Calculated properties

## BiSn2Sb3Te8 [Cm, #8]
HSE06 results
theoretical widest gap near the Fermi level: 0.605 eV
theoretical gap between filled and empty levels: 0.605 eV

## SrLi2AsH [Cmcm, #63], neutral native Li interstitial, 40-atom simulation cell
GGA-PBEsol results
theoretical widest gap near the Fermi level: 1.201 eV
theoretical gap between filled and empty levels: 0.000 eV

## ZnSiO3 [Ibam, #72], Sn-on-Zn substitution, 1 out of 8
HSE06 results
theoretical widest gap near the Fermi level: 3.993 eV
theoretical gap between filled and empty levels: 3.993 eV

## KHgC3N3S3 [P21/m]
r²SCAN results
theoretical widest gap near the Fermi level: 2.357 eV
theoretical gap between filled and empty levels: 2.357 eV

## chalcopyrite AlAgTe2, Zr-on-Al substitution, 1 out of 10
HSE06 results
theoretical widest gap near the Fermi level: 1.251 eV
theoretical gap between filled and empty levels: 1.251 eV
net spin moment of the cell: 1 μB
largest spin moment on one atom: 0.671 μB
observed: undoped AlAgTe2 (chalcopyrite, I-42d): band gap = 2.2 eV

## hexagonal GeSb4Te7 [P-3m1]
r²SCAN results
theoretical widest gap near the Fermi level: 0.349 eV
theoretical gap between filled and empty levels: 0.349 eV
observed: GeSb4Te7 (amorphous): optical gap = 0.5 eV (film, optical transmission)

## CdK2AsH [P2_1/m, #11]
DSH results
theoretical widest gap near the Fermi level: 2.151 eV
theoretical gap between filled and empty levels: 2.151 eV

## ordered PbS0.25Se0.75 [Imm2, #44]
r²SCAN results
theoretical widest gap near the Fermi level: 0.700 eV
theoretical gap between filled and empty levels: 0.700 eV

## AlIn6P6As [R3m, #160], neutral In vacancy defect (site 4 of 6), 42-atom simulation cell
HSE06 results
theoretical widest gap near the Fermi level: 0.423 eV
theoretical gap between filled and empty levels: 0.000 eV
net spin moment of the cell: 1 μB
largest spin moment on one atom: 0.347 μB

## ScYN2 [R3m, #160], As-on-N substitution (site 8 of 8), 1 out of 24
HSE06 results
theoretical widest gap near the Fermi level: 0.705 eV
theoretical gap between filled and empty levels: 0.705 eV

## PbCuYS3 [Pnma, #62], Sn-on-Pb substitution, 1 out of 8
HSE06 results
theoretical widest gap near the Fermi level: 2.445 eV
theoretical gap between filled and empty levels: 2.445 eV

## Tl2PdF6 [Fm-3m, #225], In-on-Tl substitution, 1 out of 8
LDA results
theoretical widest gap near the Fermi level: 0.890 eV
theoretical gap between filled and empty levels: 0.890 eV

## SnS2 [R-3m, #166], Se-on-Sn substitution (site 2 of 2), 1 out of 12
HSE06+D3(BJ) results
theoretical widest gap near the Fermi level: 1.804 eV
theoretical gap between filled and empty levels: 1.804 eV
observed: undoped SnS2 (2H, P-3m1): band gap = 2.2 eV (indirect)

## La2HfO5 [C2/c]
r²SCAN+D3(BJ) results
theoretical widest gap near the Fermi level: 3.813 eV
theoretical gap between filled and empty levels: 3.813 eV

## Ag2MnF5 [C2/c], Hg substituting for Ag, 1 in 8
r²SCAN+rVV10 results
remark: doubtful
theoretical widest gap near the Fermi level: 0.599 eV

## Ga2Mg3GeO8 [Cm, #8]
GGA-PBEsol results
theoretical widest gap near the Fermi level: 2.166 eV
theoretical gap between filled and empty levels: 2.166 eV

## chalcopyrite ZnSnAs2 [I-42d], Co substituting for Sn, 1 in 10
B3LYP results
remark: doubtful: the k-mesh, or the interpolation on it, may be too coarse
theoretical widest gap near the Fermi level: 0.436 eV
theoretical gap between filled and empty levels: 0.436 eV
net spin moment of the cell: 1 μB
largest spin moment on one atom: 0.025 μB
observed: undoped ZnSnAs2 (I-42d): band gap = 0.75 eV

## Mg2OS [Pmmn, #59]
HSE06 results
theoretical widest gap near the Fermi level: 4.377 eV
theoretical gap between filled and empty levels: 4.377 eV

## Nb2SnBaO8 [P-1, #2]
HSE06 results
theoretical widest gap near the Fermi level: 5.908 eV
theoretical gap between filled and empty levels: 5.908 eV

## Ca2SrTeO6 [R-3, #148], F-on-O substitution, 1 out of 18
HSE06 results
theoretical widest gap near the Fermi level: 2.269 eV
theoretical gap between filled and empty levels: 1.675 eV
net spin moment of the cell: 1 μB
largest spin moment on one atom: 0.148 μB

## AlAgO2 [Pna2_1, #33]
HSE06 results
theoretical widest gap near the Fermi level: 2.404 eV
theoretical gap between filled and empty levels: 2.404 eV
observed: band gap = 2.95 eV (orthorhombic β)

## GaScMgS4 [Imma, #74]
r²SCAN+rVV10 results
theoretical widest gap near the Fermi level: 0.778 eV
theoretical gap between filled and empty levels: 0.778 eV

## BeO [P4_2/mnm, #136], Sb-on-Be substitution, 1 out of 32
r²SCAN+D3(BJ)-ATM results
theoretical widest gap near the Fermi level: 1.941 eV
theoretical gap between filled and empty levels: 1.379 eV
observed: undoped BeO (P63mc): band gap = 10.5 eV (300 K, average over anisotropy)

## Sn2Hf3S7Se3 [P3m1, #156]
r²SCAN+D3(BJ) results
theoretical widest gap near the Fermi level: 0.755 eV
theoretical gap between filled and empty levels: 0.755 eV

## GaAl7N8 [Amm2], neutral Ga vacancy, 64-atom cell
HSE06 results
remark: doubtful: the run may have ended in a false, metastable or unconverged electronic or spin state
theoretical widest gap near the Fermi level: 4.038 eV

## BiIrSc2O8 [Cmmm, #65], neutral Ir antisite on the Sc site, 24-atom simulation cell
r²SCANh results
remark: not the ground state; doubtful: the moment doesn't fit the electron count, so bands are partly filled on this k-mesh
theoretical widest gap near the Fermi level: 0.352 eV
theoretical gap between filled and empty levels: 0.000 eV
net spin moment of the cell: 1.5 μB
largest spin moment on one atom: 1.059 μB

## ordered In0.75Al0.25Sb [R3m, #160], Cd-on-In substitution (site 3 of 3), Cd doping level: 8.33%
HSE06 results
theoretical widest gap near the Fermi level: 0.552 eV
theoretical gap between filled and empty levels: 0.000 eV

## NaLuRuH6 [F-43m], Y substituting for Lu, 1 in 4
LDA results
theoretical widest gap near the Fermi level: 2.465 eV
theoretical gap between filled and empty levels: 2.465 eV

## SrPtH4 [Immm]
HSE06 results
theoretical widest gap near the Fermi level: 2.458 eV
theoretical gap between filled and empty levels: 2.458 eV

## CrLiRb2Br6 [P-3m1, #164]
HSE06 results
theoretical widest gap near the Fermi level: 3.043 eV
theoretical gap between filled and empty levels: 3.043 eV
largest spin moment on one atom: 3.031 μB

## gamma-InSe [R3m, #160], Li-on-Se substitution (site 1 of 2), 1 out of 14
HSE06 results
theoretical widest gap near the Fermi level: 1.173 eV
theoretical gap between filled and empty levels: 0.000 eV
observed: undoped InSe (rhombohedral, R3m): band gap = 1.32 eV (indirect)

## Si2CN4 [Pc, #7]
TASK results
theoretical widest gap near the Fermi level: 5.737 eV
theoretical gap between filled and empty levels: 5.737 eV